Simulation summary

Compound & Symmetry & System & Functional & Remark & Result & lab value \\
\hline
Nb$_4$WC$_5$ & #166 & - & DFT (PBE) & - & electronic DOS in a window of about ±0.2 eV centered on the Fermi energy 0.440 states/eV per atom & - \\
titanium(IV) oxide & #154 & under uniaxial strain of +0.8% in the [1$\bar{1}$00] direction & GFN1-xTB (tight binding) & - & effective mass of electrons 2.00 m0 & unstrained TiO2 (anatase, I41/amd): electron mass = 1 m_e (single crystal) \\
zinc-blende copper monochloride & #216 & +1.5% isotropic strain within the (110) plane & CHGNet 0.3.0+D3(BJ) (machine-learned potential) & - & cell volume per atom 18.9 Å³/atom & unstrained CuCl (F-43m): volume = 19.90 Å³/atom (diffraction) \\
ordered InP$_{0.8}$Sb$_{0.2}$ & #82 & - & MACE-MPA-0 (machine-learned potential) & - & compression modulus 62 GPa & - \\
AlB5N5P & Cm & +0.75% shear strain between [100] and [010] & PBE+D3(BJ) & - & calculated band gap E$_g$ 0.00 eV & - \\
In3GaN4 & P3m1 & +0.5% biaxial strain in the (0001) plane & DFT (PBEsol) & - & lattice parameter a 3.465 angstrom; length of lattice vector c 22.40 angstrom; theoretical density 6.704 g/cm^3; average nearest-neighbor distance 2.076 angstrom; shortest Ga–neighbor distance in the first coordination shell 1.929 angstrom; maximum distance from Ga to its first-shell neighbors 2.074 angstrom & - \\
GeSSe & - & isolated sheet & DFT-LDA & doubtful & ionisation energy 5.98 eV & - \\
B$_5$P$_2$As$_2$Sb & #119 & - & DFT (PBEsol) & - & cell volume per atom 13.6 Å³/atom & - \\
HfCoNiSi2 & I-4m2 & +3.6% biaxial strain in the (110) plane & DFT (PBEsol) & - & magnetic moment 0.07 μB per atom & - \\
ordered Ta$_{0.25}$Nb$_{0.75}$Se$_2$ & #10 & - & SevenNet-l3i5 (machine-learned potential) & without LO-TO splitting & highest Γ-point phonon frequency 257 cm-1 & - \\
2H-SiC & P63mc & -2.25% uniaxial strain along [11-20], other dimensions held & rev-vdW-DF2 & - & direction-averaged hole mass m$_h$ (harmonic mean) 0.696 m0; elastic strain energy 8.560 meV per atom; uniaxial stress (tension positive) -11.89 GPa & unstrained SiC (alpha, wurtzite, P63mc): hole mass = 1 m_e (300 K) \\
SnWO$_5$ & #6 & - & DFT (PBEsol) & - & cell volume per atom 13.6 Å³/atom & - \\
hcp cobalt metal & #194 & - & MEAM (force field) & without LO-TO splitting & highest Γ-point phonon frequency 269 cm-1 & - \\
Y3GeN3O2 & Fmm2 & +0.75% biaxial strain in the (001) plane & CHGNet 0.3.0 (machine-learned potential) & - & elastic strain energy 0.831 meV per atom; average in-plane stress (tensile positive) 1.394 GPa & - \\
Pb$_2$TiSnO$_6$ & #87 & - & SevenNet-0 (machine-learned potential) & - & heat of formation -1.88 eV atom⁻¹ & - \\
wurtzite cadmium(II) sulfide & #186 & - & HSE06@PBE & - & calculated band gap E$_g$ 2.11 eV & band gap = 2.4 eV (greenockite) \\